Simulation summary

Al6WNb in No. 123, under 8 GPa pressure | r²SCAN+SOC | density of electronic states g(E) within roughly 0.2 eV on either side of the Fermi level 0.373 states/eV per atom
antifluorite dipotassium selenide in No. 225, at the lattice parameters of K2S | GW (G0W0 from PBE) | computed min. direct gap 4.210 eV
SnHfSe4 in No. 164 | optB88-vdW | B0 33 GPa
Mg2AsI in No. 160, +1.5% axial strain in the [11-20] direction | DFT (PBEsol) | lowest ω_opt(Γ) (< 0 if imaginary) 38.25 cm⁻¹
Ga4NAsSb2 in No. 160 | DFT (PBE) | density of electronic states g(E) within roughly 0.2 eV on either side of the Fermi level 0.194 states/eV per atom
α-titanium nitride bromide in No. 59, under biaxial strain of -0.75% in the (001) plane | DFT-LDA (remark: doubtful) | direction-averaged hole mass mh (harmonic mean) 0.260 m0
Zn3SiSe in P3m1 | WC (remark: doubtful: it includes the strain energy of another functional's geometry) | enthalpy of formation 0.05 eV per atom
MoWS2Se2 in No. 187, +1% axial strain in the [1-100] direction | DFT-LDA | computed min. direct gap 0.678 eV [measured: MoWS2Se2 (alloy, P63/mmc): optical gap 1.74 eV (nanostructure, UV-Vis absorbance)]
NbAlCa2O6 in No. 123 | DFT (PBEsol) | theoretical density 4.277 g/cm3 | mean nearest-neighbour distance 2.033 Å | cell length a 3.867 Å | lattice parameter c 7.685 Å | average distance from the Ca site to its 12 nearest neighbors 2.742 Å
ordered Al0.5Ga0.5Sb in No. 123 | SevenNet-l3i5 (machine-learned potential) | Hill-averaged shear modulus GH 20.60 GPa | aggregate Young's modulus Y (VRH) 55.55 GPa | elastic stiffness constant C11 85.66 GPa | elastic stiffness constant C12 61.52 GPa | elastic stiffness constant C13 34.51 GPa | elastic stiffness constant C33 116.9 GPa
GeZrO4 in No. 11, +2% axial strain in the [010] direction | DFT (PBE) | cell length a 5.638 Å | b-axis lattice constant 3.789 Å | lattice parameter c 7.041 Å | theoretical density 5.171 g/cm3 | mean nearest-neighbour distance 1.857 Å | shortest center-to-vertex distance in the Zr coordination polyhedron 1.936 Å
NiPtGe2 in No. 26 | DFT-LDA | mean atomic volume 14.3 Å³/atom